DFT results

Compound	Symmetry	System	experiment	Method	Remark	Result
Mo-Rh-Al compound MoRh2Al	I4/mmm	-	-	PBEsol	-	density 9.739 g/cm³; mean distance to the nearest neighbour 2.681 Å; lattice constant a 3.905 Å; lattice constant c 7.350 Å; mean distance from the Mo site to its 12 nearest neighbours 2.708 Å
BaCrNiAs2	I-4m2	+2.4% biaxial strain in the (100) plane	-	TASK	doubtful	density of states within about 0.2 eV of the Fermi level 0.479 states/eV per atom; spin polarisation near the Fermi level 99.03 %; largest spin moment on one atom 3.433 μB
InGa3BBi5	R3m	-	-	PET-OMat-S (machine-learned potential)	-	elastic constant C44 15.58 GPa; Poisson's ratio (Hill average) 0.306; longitudinal speed of sound in a polycrystal 2.878 km/s; transverse speed of sound in a polycrystal 1.521 km/s; elastic Debye temperature 158.7 K
RbPbH2 (rubidium lead hydride)	C2	-	-	LDA	-	energy of formation -0.07 eV per atom
AgScSnS4 (silver scandium tin sulfide)	Imma	-	-	PBEsol	-	lowest optical phonon at the zone centre (negative if imaginary) 52.59 cm⁻¹
Ta-Pt-Al compound TaPt6Al	P4/mmm	-	-	LDA	-	density of states within about 0.2 eV of the Fermi level 0.209 states/eV per atom
NaLaIn2I6	R3	-	-	PBEsol	-	volume 43.1 Å³ per atom
Ba-Au-Sn compound BaAu2Sn2	I4/mmm	+3% shear, axes [110] and [001]	-	PBEsol	-	density of states within about 0.2 eV of the Fermi level 0.457 states/eV per atom; energy relative to the unstrained cell 1.990 meV/atom; shear stress 0.868 GPa
MoPt2-type Pt2W	-	-2.25% strain along [100], no Poisson relaxation	-	r2SCAN	-	lowest optical phonon at the zone centre (negative if imaginary) 114.1 cm⁻¹
In2S3 (indium sulfide)	C2/m	(001)-plane biaxial strain: +3%, cell clamped out of plane	unstrained In2S3 (tetragonal defect spinel, I41/amd): highest zone-centre phonon = 367 cm⁻¹ (Raman scattering)	r2SCAN	without LO-TO splitting	top optical phonon 301 cm⁻¹
MgY2F8 (magnesium yttrium fluoride)	C2/m	+3% strain along [010], no Poisson relaxation	-	r2SCAN	without LO-TO splitting	top optical phonon 614 cm⁻¹
beta-beryllium oxide	-	biaxially strained by -2% in the (110) plane	-	Tersoff (force field)	-	energy relative to the unstrained cell 9.848 meV/atom; mean in-plane stress, positive in tension -9.346 GPa